{"compound": "trigonal Ba3Ir2H12", "space_group": "P-3m1", "method": "the Bethe-Salpeter equation (on r2SCAN's bands)", "total oscillator strength of the first bright exciton [per nm³]": 0.12, "height of the lowest singlet exciton above the lowest triplet [meV]": 151.9, "best-polarised oscillator strength of the first bright exciton [per nm³]": 0.4, "binding energy of the lowest singlet exciton by the Bethe-Salpeter equation [eV]": 1.028, "height of the first bright exciton above the lowest singlet [meV]": 327}
{"compound": "trigonal YZn4Al4P8", "space_group": "P-3m1", "method": "PBEsol, at 300 K with vibrations", "volume at 300 K with vibrations by PBEsol [Å³ per atom]": 19.73}
{"compound": "trigonal HgAsO3", "space_group": "P-31m", "method": "HSE06, of the electrons alone, at long wavelengths", "birefringence": 0.280, "refractive index": 1.968}
{"compound": "trigonal GaAlCl6", "space_group": "P312", "method": "r2SCAN+rVV10, harmonic", "lowest optical phonon at Γ (negative if imaginary) by r2SCAN [cm⁻¹]": 122, "highest phonon at Γ without the LO shift by r2SCAN [cm⁻¹]": 397, "lowest phonon among the waves that double the cell (negative if imaginary) by r2SCAN [cm⁻¹]": 20, "most imaginary phonon (negative, or 0 if there is none) by r2SCAN [cm⁻¹]": 0, "top of the phonon spectrum by r2SCAN [cm⁻¹]": 433, "mean phonon frequency by r2SCAN [cm⁻¹]": 211}
{"compound": "trigonal LiAl(TeO3)2", "space_group": "P3m1", "method": "DFT-PBEsol", "density [g/cm³]": 4.85}
{"compound": "monoclinic MoO3", "space_group": "Cc", "system": "start: r²SCAN", "method": "GW (G0W0@r2SCAN)", "calculated band gap [eV]": 3.83, "observed": "MoO3 (orthorhombic alpha-MoO3, Pnma): band gap = 3.2 eV"}
{"compound": "orthorhombic GeP2", "space_group": "Pnma", "method": "DFT-r2SCAN", "volume [Å³/atom]": 22.7}
{"compound": "triclinic KCl3·2H2O", "space_group": "P-1", "method": "DFT-r2SCAN", "density [g/cm³]": 1.84, "energy above competing phases [meV/atom]": 33, "cohesive energy [eV/atom]": 3.05}
{"compound": "triclinic In2Sn17", "space_group": "P-1", "method": "r2SCAN+rVV10", "volume [Å³/atom]": 26.9}
{"compound": "orthorhombic ScIrSi2", "space_group": "Pnma", "method": "PBEsol with the coupling to phonons", "Sommerfeld coefficient γ [mJ/(mol K²)]": 1.71}
{"compound": "berlinite (AlPO4)", "method": "DD-r2SCANH", "calculated band gap [eV]": 10.56, "observed": "AlPO4 (phase not stated): optical gap = 8.1 eV"}
{"compound": "A15 Nb3Ga", "space_group": "Pm-3n", "method": "DFT-PBE", "volume [Å³/atom]": 17.4, "observed": "volume = 17.21 Å³/atom (diffraction)"}
{"compound": "triclinic Nb2BP2O10(PO4)", "space_group": "P1", "method": "DFT-r2SCAN", "formation energy [eV/atom]": -2.54}
{"compound": "monoclinic Li2C2O4", "space_group": "P21/c", "method": "HSE06+D3", "net magnetic moment [μB/atom]": 0.00}
{"compound": "cubic Zr6PdSb", "space_group": "Pm-3", "method": "the learned potential PET-MAD, at its own relaxed structure and not DFT's", "volume, as a learned potential alone relaxes it [Å³ per atom]": 21.38, "formation energy, as a learned potential alone relaxes it [eV per atom]": -0.393, "energy above rivals, as a learned potential alone relaxes it [meV per atom]": 85}
{"compound": "hexagonal Ru2BH2", "space_group": "P63/mmc", "method": "a learned potential, on a structure that the potential relaxed and DFT didn't", "volume by a learned potential, on a structure that it relaxed and DFT didn't [Å³ per atom]": 7.88, "formation energy by a learned potential, on a structure that it relaxed and DFT didn't [eV per atom]": 0.021, "energy above rivals by a learned potential, on a structure that it relaxed and DFT didn't [meV per atom]": 162}
{"compound": "orthorhombic LaAgGeS4", "space_group": "Ama2", "method": "r2SCAN+rVV10", "volume [Å³/atom]": 22.8}
{"compound": "tetragonal BaFe2As2", "space_group": "I4/mmm", "method": "DFT-r2SCAN", "calculated band gap [eV]": 0.00, "observed": "BaFe2As2 (phase not stated): band gap = 0 eV (a metal, no gap)"}
{"compound": "monoclinic Cd(IO3)2", "space_group": "P21", "method": "DFT-r2SCAN", "shear modulus [GPa]": 16.2, "Young's modulus [GPa]": 40.9}
{"compound": "tetragonal KCa4As3", "space_group": "P4/mmm", "method": "r2SCAN+rVV10", "formation energy [eV/atom]": -1.06}
{"compound": "PdBi2", "space_group": "Fm-3m", "method": "r2SCAN+rVV10", "volume [Å³/atom]": 25.9, "observed": "PdBi2 (I4/mmm): volume = 24.46 Å³/atom (diffraction)"}
{"compound": "orthorhombic Li2B2S5", "space_group": "Cmcm", "system": "temperature: 300", "method": "Boltzmann equation in PET-MAD, on a structure that the potential relaxed and DFT didn't", "mean lattice thermal conductivity at 300 K by the Boltzmann equation in a learned potential [W/(m K)]": 2.17, "lattice thermal conductivity in its best direction at 300 K by the Boltzmann equation in a learned potential [W/(m K)]": 2.54, "lattice thermal conductivity in its worst direction at 300 K by the Boltzmann equation in a learned potential [W/(m K)]": 1.63, "ratio of the best direction's lattice thermal conductivity to the worst's at 300 K by the Boltzmann equation in a learned potential": 1.56, "mean lattice thermal conductivity with one isotope of each element at 300 K by the Boltzmann equation in a learned potential [W/(m K)]": 2.21, "mean width of the phonons, as a share of their frequency, at 300 K by the Boltzmann equation in a learned potential [%]": 3.0}
{"compound": "trigonal LiZnGa", "space_group": "P3m1", "system": "wavelength: 300, thickness: 10", "method": "DFT-PBEsol", "least plasma energy over polarisations [eV]": 5.80, "ratio of the second-greatest to the greatest of the three principal plasma energies": 1, "reflectance at 300 nm [%]": 80, "plasmonic quality −ε1/ε2 at 300 nm": 2.24, "lightness L*": 91, "redness a*": 0.00}
{"compound": "rhombohedral Li2BiCo3O8", "space_group": "R-3m", "method": "r2SCAN+U", "net magnetic moment [μB/atom]": 0.00}
{"compound": "YbNiGeF", "space_group": "P4/nmm", "method": "DFT-r2SCAN", "density [g/cm³]": 8.71, "cohesive energy [eV/atom]": 4.73, "states at Fermi level [per eV per atom]": 0.50}
{"compound": "In2Ge3O2", "space_group": "P-421m", "method": "DFT-r2SCAN", "calculated least direct gap [eV]": 2.04}
{"compound": "hexagonal WMo3Se2S6", "space_group": "P-6m2", "method": "DFT-HSE06", "calculated least direct gap [eV]": 1.04}
{"compound": "fergusonite LaNbO4", "space_group": "C2/c", "method": "r2SCAN+rVV10", "formation energy [eV/atom]": -3.47}
{"compound": "rhombohedral Rb2CaSnF6", "space_group": "R-3", "method": "a symmetry test for piezoelectricity", "size of the longitudinal piezoelectric coefficient d along c [pC/N]": 0.0, "largest coupling of a longitudinal thickness vibration [%]": 0.0, "largest longitudinal piezoelectric strain coefficient [pC/N]": 0.0, "largest longitudinal piezoelectric stress coefficient [C/m²]": 0.00, "largest transverse coefficient e31,f of a clamped film [C/m²]": 0.00, "largest longitudinal piezoelectric voltage coefficient [mV m/N]": 0}
{"compound": "tetragonal CsTlO2", "space_group": "I4/mcm", "method": "DFT-r2SCAN", "calculated band gap [eV]": 1.96}
{"compound": "trigonal LuBeAlC2", "space_group": "P3m1", "system": "start: HSE06", "method": "GW (G0W0@HSE06)", "calculated band gap [eV]": 1.34}
{"compound": "TaPt", "space_group": "P4/mmm", "method": "DFT-PBEsol", "volume [Å³/atom]": 15.9}